## monoclinic Be4 Mg1 O5 in P2_1
r²SCAN results
volume per atom: 7.6 Å³/atom

## hexagonal B1 Eu1 Pt4 in P6/mmm
r²SCAN results
volume per atom: 16.5 Å³/atom
experiment: volume 16.94 Å³/atom (293 K, diffraction)

## trigonal CoO2 (cobalt dioxide) in P-31m
r²SCAN+rVV10 results
volume per atom: 8.3 Å³/atom
experiment: CoO2 (Cm): volume 10.12 Å³/atom (diffraction)

## Tl3Cr4F13 in I4/mmm
r²SCAN results
crystallographic density Dx: 6.39 g/cm³
energy above the lowest-energy combination of other phases: 125 meV/atom
cohesive energy Ec: 4.15 eV atom⁻¹

## orthorhombic B2O3 (boron trioxide) in Cmcm, spin-restricted
r²SCAN+rVV10 results
ΔEf: -2.54 eV atom⁻¹
experiment: B2O3 (hexagonal, P3121): formation enthalpy -1273.5 kJ/mol (298 K)

## monoclinic Ac2 Rb2 S3 Se1 in Pm
r²SCAN+rVV10 results
magnetic moment: 0.00 μB per atom

## orthorhombic Ca2 Mn1 N3 in Immm
r²SCAN+rVV10 results
volume per atom: 13.1 Å³/atom

## tetragonal Lu12 Mg3 Ni2 in I4/mmm
r²SCAN results
magnetic moment: 0.10 μB per atom